Calculated properties

Q: What does PBE give for a (001)-oriented surface of cuprostibite (dicopper antimonide) (18.4 Å film)?
A: The vacuum work function is 4.4 eV.

Task: estimate the r²SCAN result for a (100)-oriented surface of SnSiO$_4$ (space group Pmn2$_1$) (4.4 Å film).
Answer: electron affinity 6.7 eV

Task: estimate the SevenNet-0+D3(BJ) (machine-learned potential) result for bismuth on the germanium site (Bi$_{Ge}$) (next to 3 Si and 1 Sn) in SnSi$_2$CGe$_2$ (space group P3m1) (1 in 8).
Answer: substitution energy E$_{sub}$ 1.1 eV

Task: estimate the r²SCAN result for a (110)-oriented surface of thortveitite-type magnesium pyroarsenate (5.2 Å film).
Answer: calculated E$_g$ (direct) 4.251 eV

Q: What does PBEsol give for the (110) surface of chalcopyrite AgGaS2 (space group I-42d) (4.1 Å film)?
A: The calculated E$_g$ (direct) is 2.637 eV.
When bulk AgGaS2 (I-42d) is measured, the band gap is 2.76 eV (298 K).

Q: What does LDA give for Ge$_3$C$_2$S$_2$ (space group P3)?
A: The average DOS within approximately ±0.4 eV of the Fermi level is 0.179 states/eV per atom.

Q: What does PBE+D3(BJ) give for sulfur on the iodine site (S$_{I}$) (next to 2 Cd) in CdMgBr$_2$I$_2$ (space group Pmm2) (1 in 8)?
A: The a is 4.187 Å, the lattice parameter b is 4.170 Å, the unit-cell parameter c is 12.02 Å, the average distance from the dopant site to its 2 nearest neighbors is 2.479 Å and the volume change per atom is -2.250 %.

Q: What does MEAM (force field) give for MnFe$_6$ (space group C2/m)?
A: The V/N is 12 Å3/atom.

Q: What does MACE-MPA-0 (machine-learned potential) give for neutral zinc on the tin site (Zn$_{Sn}$) (site 2 of 2) in Sn$_3$ZnO$_4$ (space group Pmm2) (32-atom cell, from the pure elements) (remark: doubtful: it includes the strain energy of another functional's geometry)?
A: The E$_{form}$ is 0.5 eV.

Q: What does LDA give for a (111)-oriented surface of nickel disilicide (space group Fm-3m) (9.4 Å film) (remark: doubtful: it includes the strain energy of another functional's geometry)?
A: The surface formation energy is 1.3 J m-2.

Q: What does rev-vdW-DF2 give for a two-dimensional crystal of α-tin monoselenide (3 layers)?
A: The ionization potential (IP) is 4.6 eV.
Measurements on SnSe (orthorhombic (GeS-type, Pnma)) find an ionisation energy of 4.92 eV ((100) face, XPS secondary cut-off).

Q: What does PBE give for carbon on the nitrogen site (C$_{N}$) in wurtzite gallium nitride (space group P6$_3$mc) (1 in 18)?
A: The a is 3.221 Å, the unit-cell parameter c is 5.270 Å, the average distance from the dopant site to its 4 nearest neighbors is 1.976 Å and the volume change per atom is 0.521 %.

Q: What does HSE06@PBE give for indium on the antimony site (In$_{Sb}$) (site 1 of 2) in GeBi$_2$Sb$_2$Te$_7$ (space group P3m1) (1 in 6)?
A: The calculated largest energy gap near the Fermi level is 0.513 eV and the calculated HOMO-LUMO energy gap ΔE$_{HL}$ is 0.513 eV.

Q: What does PBEsol give for Ta$_4$ZnSiC$_2$ (space group P-6m2)?
A: The a is 3.148 Å and the unit-cell parameter c is 12.88 Å.

Q: What does PW91 give for the (001) surface of In (space group I4/mmm) (6.9 Å film)?
A: The calculated energy gap is 0.0 eV.
In the lab, bulk In (I4/mmm) shows a band gap of 0 eV (a metal, no gap).

Q: What does HSE06+D3(BJ) give for a sheet of MgZnCl4?
A: The calculated largest energy gap near the Fermi level is 6.073 eV and the calculated HOMO-LUMO energy gap ΔE$_{HL}$ is 6.073 eV.

Q: What does r²SCAN give for BiGeSbTe4 (space group R3m, #160)?
A: The calculated E$_g$ (direct) is 0.389 eV.
When BiGeSbTe4 (trigonal, R-3m) is measured, the band gap is 0.2 eV.

Q: What does MACE-MPA-0 (machine-learned potential) give for selenium on the chlorine site (Se$_{Cl}$) in H$_6$AlO$_4$Cl (space group C2/c) (1 in 4)?
A: The substitution energy E$_{sub}$ is 2.9 eV.

Q: What does r²SCAN give for Sb substituting for Ge in alpha-GeTe (space group R3m) (1 in 16)?
A: The calculated largest energy gap near the Fermi level is 0.277 eV and the calculated HOMO-LUMO energy gap ΔE$_{HL}$ is 0.000 eV.
Experiment gives undoped GeTe (distorted rock salt, R3m) a band gap of 0.6 eV.

Task: estimate the PBE result for a (0001)-oriented surface of D019 Mg$_3$Sn (12.8 Å film).
Answer: calculated energy gap 0.0 eV

Task: estimate the PET-OMAD-S (machine-learned potential) result for a neutral missing zirconium atom (v$_{Zr}$) in ZrTaSi$_2$ (space group R-3m) (28-atom cell, from the pure elements).
Answer: E$_{form}$ 2.5 eV

Q: What does r2SCAN+rVV10 give for In$_2$GaN$_3$ (space group P3m1)?
A: The heat of formation is -0.3 eV atom⁻¹.

Task: estimate the PET-MAD-S 1.6 (machine-learned potential) result for a sheet of Bi3SbSe4Te2.
Answer: enthalpy of mixing from the two-dimensional end members Bi$_2$Se$_2$Te and Sb$_2$Se$_2$Te of the same structure type -0.237 meV per atom

Task: estimate the PBE result for a (100)-oriented surface of In$_3$PAsSb (space group Imm2) (11.1 Å film).
Answer: ionization potential (IP) 4.6 eV

Q: What does AM05 give for a neutral C vacancy (site 1 of 4) in TaSi3C4 (space group P3m1) (32-atom cell, from the pure elements) (remark: doubtful: it includes the strain energy of another functional's geometry)?
A: The E$_{form}$ is 0.5 eV.

Task: estimate the r²SCAN result for the (100) surface of HfZrO4 (space group Cmmm) (13.7 Å film).
Answer: electron affinity 3.5 eV

Task: estimate the PBEsol result for NiAg$_2$Cu$_2$Al$_5$ (space group Cm).
Answer: V/N 15 Å3/atom

Task: estimate the rev-vdW-DF2 result for a sheet of GeBi2Te4 (space group R3m) (2 layers).
Answer: average nearest-neighbor distance ⟨d$_{NN}$⟩ 3.034 Å, z$_{max}$ − z$_{min}$ of the atomic positions 25.30 Å and mean interlayer spacing ⟨d⟩ 14.04 Å

Task: estimate the PET-OMat-S (machine-learned potential) result for a (10-10)-oriented surface of Hf$_3$As$_2$S$_3$ (space group P-62m) (6.2 Å film).
Answer: surface formation energy 1.4 J m-2

Q: What does PBE+D3 give for silicon on the arsenic site (Si$_{As}$) in proustite (silver thioarsenite) (25% Si) (remark: doubtful)?
A: The calculated largest energy gap near the Fermi level is 0.454 eV.
Experimentally, undoped Ag3AsS3 (R3c) has an optical gap of 2.01 eV (with the transitions taken as indirect, at an unstated temperature, from a Tauc plot).

Task: estimate the revPBE+D3(BJ) result for K$_2$HgO$_2$ (space group I4/mmm).
Answer: calculated energy gap 2.3 eV

Task: estimate the HSE06@PBE result for a (100)-oriented surface of polar orthorhombic zirconium dioxide (13.3 Å film).
Answer: ionization potential (IP) 8.4 eV